## BiSb3SeTe5 (space group Pm), on the lattice of InSb3SeTe5
rVV10 results
remark: without LO-TO splitting
highest zone-center phonon: 159 cm⁻¹

## RuW₂N₃ (space group No. 8)
SevenNet-0 (machine-learned potential) results
volume: 11 Å³ per atom

## α-lead monoxide, ε_[100] = +0.8%, uniaxial
CAM-B3LYP results
calculated smallest direct gap: 5.916 eV
expt.: unstrained PbO (P4/nmm): smallest direct gap = 2.84 eV (300 K, optical absorption)

## gamma'-molybdenum monocarbide (space group No. 194), at 12 GPa
HISS results
density of states within about 0.2 eV of the Fermi level: 0.244 states/eV per atom

## SnSiO₄ (space group No. 65), (001) plane strained biaxially by -1.5%
GW (G0W0@r²SCAN) results
calculated band gap: 5.0 eV

## Hf₂TiSe₃S₃ (space group No. 1), at 1.5 GPa
DFT-LDA results
volume: 20 Å³ per atom

## PdSi₂ (space group No. 225)
HSE12+SOC results
volume: 16 Å³ per atom

## Mg₂GeZnO₄ (space group No. 25), keeping the Mg₂SnZnO₄ lattice
PBEsol+D3 results
calculated band gap: 1.2 eV

## AsS₂ (space group No. 4)
optB88-vdW results
calculated band gap: 1.2 eV

## Ti₃Pt₃Ge₂Si (space group No. 156)
r2SCAN meta-GGA results
lattice constant a: 4.185 Å
lattice constant c: 10.26 Å
density: 9.625 g/cm³
mean distance to the nearest neighbour: 2.546 Å

## CaWS₄ (space group No. 88)
r²SCAN+SOC results
formation energy: -1.1 eV per atom

## K₂GeBr₄ (space group No. 12), (001) plane strained biaxially by -1%
HSE06 hybrid DFT results
calculated smallest direct gap: 3.418 eV